DFT results

Task: estimate the PBEsol result for a (100) slab of orthorhombic ScLaO3 (space group Pnma) (11.5 Å film).
Answer: E_vac − E_VBM 5.63 eV

Q: What does PBE+D3 give for a (010) slab of monoclinic Bi2Sb2Se3Te3 (space group Cm) (6.3 Å film)?
A: The E_vac − E_VBM is 4.84 eV.

Task: estimate the PBEsol result for a (11-20) slab of trigonal cadmium zinc sulfide CdZnS2 (space group P3m1) (3.9 Å film).
Answer: E_vac − E_VBM 6.25 eV

Task: estimate the PBEsol+D3 result for a (100) slab of orthorhombic Ga5P2As3 (space group Imm2) (3.9 Å film).
Answer: E_vac − E_VBM 5.42 eV

Task: estimate the HSE06 result for a 2D slab of Al2SeS (remark: doubtful).
Answer: E_vac − E_VBM 6.56 eV

Task: estimate the HSE06 result for a 2D slab of Si3As2P.
Answer: E_vac − E_VBM 5.76 eV

Q: What does LDA give for a (110) slab of zinc-blende TiC (space group F-43m) (6.7 Å film)?
A: The E_vac − E_VBM is 4.04 eV.

Task: estimate the PBE0@PBE result for a (010) slab of orthorhombic gallium aluminum nitride GaAlN2 (space group Pmc2_1) (16.3 Å film).
Answer: E_vac − E_VBM 7.11 eV

Q: What does SCAN give for a 2D slab of In2AlSe2S (remark: doubtful)?
A: The E_vac − E_VBM is 6.20 eV.

Q: What does PBE give for a (001) slab of B1 ZnO (10.8 Å film)?
A: The E_vac − E_VBM is 5.18 eV.
When ZnO (P63mc) is measured, the ionisation energy is 7.3 eV (n-type, depends on adsorbed gases).

Q: What does HSE06@PBE give for a (11-20) slab of α-GeTe (8.4 Å film)?
A: The E_vac − E_VBM is 4.97 eV.

Task: estimate the LDA result for a (010) slab of orthorhombic HgCd2SeTe2 (space group Imm2) (4.6 Å film).
Answer: E_vac − E_VBM 5.50 eV

Task: estimate the PBEsol result for a (100) slab of tetragonal WO3 (space group P4/ncc) (7.9 Å film).
Answer: E_vac − E_VBM 8.56 eV

Task: estimate the PBE+D4 result for a (110) slab of tetragonal lithium barium nitride Li4BaN2 (space group I4_1/amd) (4.1 Å film).
Answer: E_vac − E_VBM 2.01 eV

Task: estimate the r2SCAN+rVV10 result for a sheet of Ge2BiSb3Te8 (space group Pm) (2 layers) (remark: doubtful).
Answer: E_vac − E_VBM 4.27 eV

Task: estimate the PBE result for the (11-20) surface of HgZnSSe (space group R3m) (8.1 Å film).
Answer: E_vac − E_VBM 5.71 eV

Q: What does LDA give for a (110) slab of zinc-blende MgO (8.0 Å film)?
A: The E_vac − E_VBM is 5.75 eV.
In the lab, MgO (Fm-3m) shows an ionisation energy of 9.1 eV (UPS).

Q: What does LDA give for a (001) slab of orthorhombic titanium oxide TiO2 (space group Pnma) (9.1 Å film)?
A: The E_vac − E_VBM is 6.80 eV.
In the lab, TiO2 (P42/mnm) shows an ionisation energy of 7.36 eV (single crystal, (001) face, photoelectron spectroscopy).

Q: What does PW91 give for a sheet of MoSeTe (remark: doubtful)?
A: The E_vac − E_VBM is 5.57 eV.

Task: estimate the HSE06@PBE result for a (11-20) slab of rhombohedral magnesium mercury sulfide MgHgS2 (space group R3m) (4.1 Å film).
Answer: E_vac − E_VBM 6.81 eV

Task: estimate the revPBE+D3(BJ) result for a 2D slab of rhombohedral indium sulfide InS (space group R3m) (2 layers).
Answer: E_vac − E_VBM 6.15 eV

Task: estimate the PBEsol+D3(BJ) result for a 2D slab of rhombohedral BiSbSeTe2 (space group R3m) (1 layer).
Answer: E_vac − E_VBM 5.05 eV

Task: estimate the PBEsol result for a (110) slab of tetragonal Rb2BrI (space group P4/mmm) (7.1 Å film).
Answer: E_vac − E_VBM 5.77 eV

Q: What does LDA give for the (110) surface of rock-salt SrO (space group Fm-3m) (7.2 Å film)?
A: The E_vac − E_VBM is 3.50 eV.